Crystal	Space group	System	Method	Remark	Result	expt.
Hg₂MgS₂Se	P3m1, #156	-	PBEsol	-	lowest ω_opt(Γ) (< 0 if imaginary) 23.50 cm-1	-
ordered Cd₀.₂Zn₀.₈Se	R3m, #160	-1.5% biaxial strain in the (0001) plane, other dimensions held	Stillinger-Weber (force field)	-	total energy per atom referenced to zero strain 5.095 meV/atom; average of the two in-plane principal stresses (tension taken as positive) -2.304 GPa	-
Al₅AsP₃Sb	R3m, #160	-	PBEsol	doubtful: it relaxed to a cell whose proportions differ from the given one's by over 8%	enthalpy of formation -0.4 eV per atom	-
InGaAs2	P3m1	-	PBE	-	mean atomic volume 27 Å3/atom	-
N₃Nb₂V₄	C2/m, #12	-	PBE	-	mass per unit volume 6.885 g/cc; average nearest-neighbor distance ⟨d_NN⟩ 2.032 Å; lattice parameter along the a axis 5.071 Å; unit cell dimension b 8.717 Å; unit-cell edge length c 4.715 Å; angle β between the conventional lattice vectors a and c 92.73 degrees	-
Ca₃O₄Zn	Pm3̄m, #221	-	SevenNet-l3i5 (machine-learned potential)	-	lowest ω_opt(Γ) (< 0 if imaginary) -187.6 cm-1	-
Sr	Im-3m	-	PBEsol	-	lattice parameter along the a axis 4.677 Å; mass per unit volume 2.844 g/cc; average nearest-neighbor distance ⟨d_NN⟩ 4.050 Å; minimum first-shell coordination distance d_min of Sr 4.050 Å; longest center-to-vertex distance in the Sr coordination polyhedron 4.050 Å	a = 4.85 Å (γ, cI2), density 2.52 g/cm³ (γ, bcc, high-temperature phase, actual measurement temperature unclear)
Ge₃O₉Sn₂Zr	P3̄m1, #164	-	SevenNet-l3i5 (machine-learned potential)	-	mean atomic volume 14 Å3/atom	-
Al₅CuIrNi₃	P4mm, #99	-	r2SCAN	-	enthalpy of formation -0.7 eV per atom	-
BaFe₃Mn₄O₁₂	Im3̄, #204	-	PBE+U	-	enthalpy of formation -1.9 eV per atom	-
cesium silver antimony chloride double perovskite	Fm3̄m, #225	-	PET-MAD-S 1.6+D3(BJ) (machine-learned potential)	-	enthalpy of formation -1.6 eV per atom	-
alumotantite (aluminum tantalate)	-	+1% biaxial strain in the (010) plane	PBEsol	-	mean atomic volume 10 Å3/atom	unstrained AlTaO4 (Pbcn): volume 10.06 Å³/atom (diffraction)